v2-sregTM gives Ge on the Si site (next to 6 Fe, 1 Mn and 6 Si) in Fe₃MnSi₄ (R3) (sublattice concentration 1/16) a D(E) averaged from about 0.4 eV below to about 0.4 eV above E_F of 0.665 states/eV per atom, a spin polarization P close to the Fermi level of -25.68 %, a net μ_spin per cell of 3.966 μB and a largest single-site spin moment (m_max) of 0.824 μB. DFT (r2SCAN) gives Co substituting for Fe (next to 4 Fe and 4 Ge) in Fe3Ge (Fm-3m) (1 in 24) a D(E) averaged from about 0.4 eV below to about 0.4 eV above E_F of 0.728 states/eV per atom, a spin polarization P close to the Fermi level of -47.94 %, a net μ_spin per cell of 56.91 μB and a largest single-site spin moment (m_max) of 2.760 μB. hybrid DFT (HSE06) predicts that I on the Te site (3-fold site) in SnSb₂Te₄ (R3̄m) (sublattice concentration 1/16) (remark: doubtful: it includes the strain energy of another functional's geometry) has a substitution energy E_sub of 0.52 eV. N12-SX gives TlHgCsCl₆ (P312) a computed lowest direct bandgap of 3.257 eV. hybrid DFT (HSE06) predicts that a neutral S monovacancy (site 4 of 4) in a sheet of PtHf₃S₈ (36-atom simulation cell) (remark: doubtful) has a CBM depth below vacuum of 4.73 eV. vdW-DF-cx predicts that FeRh5Pt4 (P4/mmm) (remark: not the ground state) has a net spin moment of 0.22 μ_B/atom. hybrid DFT (HSE06) gives Fe2Ir (C2/m) (remark: doubtful: it includes the strain energy of another functional's geometry) a ΔE_f of -0.20 eV per atom. hybrid DFT (HSE06) gives the (100) surface of In3Al2P4As (Imm2) (8.1 Å film) a computed electronic band gap of 1.89 eV. EAM (force field) gives ordered Mo₀.₇₅W₀.₂₅Pt₂ (C2/m) an incompressibility of 207 GPa. DFT (LDA) predicts that IrSb2 (P21/c) has a computed electronic band gap of 0.48 eV. Measurements on it find a band gap of 0.98 eV (polycrystal, from high-temperature transport measurements). DFT (PBEsol) gives Cd on the In site (site 1 of 2) in In₃Pd₁₂Pt (P4/mmm) (sublattice concentration 1/6) a substitution energy E_sub of 0.83 eV. DFT (PBEsol) predicts that the (010) surface of InNbO4 (P2/c) (5.8 Å film) has an ionisation energy of 7.22 eV. hybrid DFT (HSE06) gives TlKCl₂(110) (Fm3̄m) (film 5.3 angstroms in thickness) a computed lowest direct bandgap of 5.034 eV. hybrid DFT (HSE06) predicts that the (001) surface of TaNb2Ge6 (C222) (20.2 Å film) has a computed electronic band gap of 0.00 eV. DFT (PBEsol) predicts that BeGeSb₂ (I4̄2d) has a Voigt–Reuss–Hill shear modulus of 36.93 GPa, a Hill-averaged Young's modulus of 91.28 GPa, an elastic constant C11 of 93.42 GPa, an elastic constant C12 of 40.81 GPa, an elastic constant C13 of 38.88 GPa and an elastic constant C33 of 94.44 GPa. HSE12s predicts that InP(100) (P4₂/mnm) (film 14.3 angstroms in thickness) has a computed lowest direct bandgap of 1.808 eV. Experimentally, bulk InP (F-43m) has a band gap of 1.34 eV (298 K). r²SCANh predicts that cubic BAs has a median of the energy distribution of optical transitions of 6.490 eV. DFT (PBEsol) gives neutral H in an interstitial position in Sn₂Pd₉Fe (P4/mmm) (24-atom simulation cell) a D(E) averaged from about 0.4 eV below to about 0.4 eV above E_F of 0.574 states/eV per atom, a spin polarization P close to the Fermi level of -21.50 %, a net μ_spin per cell of 9.223 μB and a largest single-site spin moment (m_max) of 3.411 μB. DFT (r2SCAN) predicts that CrThS₃ (Pnma) (remark: not the ground state) has a computed electronic band gap of 0.45 eV. r²SCAN+rVV10 predicts that Ag on the Pd site in Sn₄Pd₂Sb (R3̄m) (sublattice concentration 1/8) has a D(E) averaged from about 0.4 eV below to about 0.4 eV above E_F of 0.430 states/eV per atom. PBEsol+DMFT gives PtTiSi₂(010) (Pmn2₁) (film 5.6 angstroms in thickness) a largest long-lived d-shell local moment in the paramagnetic state of 0.189 μB, a largest instantaneous d-shell magnetic moment of 1.637 μB and a QP mass enhancement of 1.152. SevenNet-0 (machine-learned potential) predicts that Nb₂Al₂SrBaO₁₀ (C2) has a ΔE_f of -2.91 eV per atom. hybrid DFT (HSE06) predicts that Ni on the Pd site in SnPdBaSi₂ (I4mm) (sublattice concentration 1/5) has a D(E) averaged from about 0.4 eV below to about 0.4 eV above E_F of 0.293 states/eV per atom. G0W0+BSE predicts that a 2D sheet of WSTe (R3m) (2-layer) has a binding energy of the lowest zero-momentum exciton of 0.284 eV and a lowest dipole-allowed exciton energy of 1.900 eV.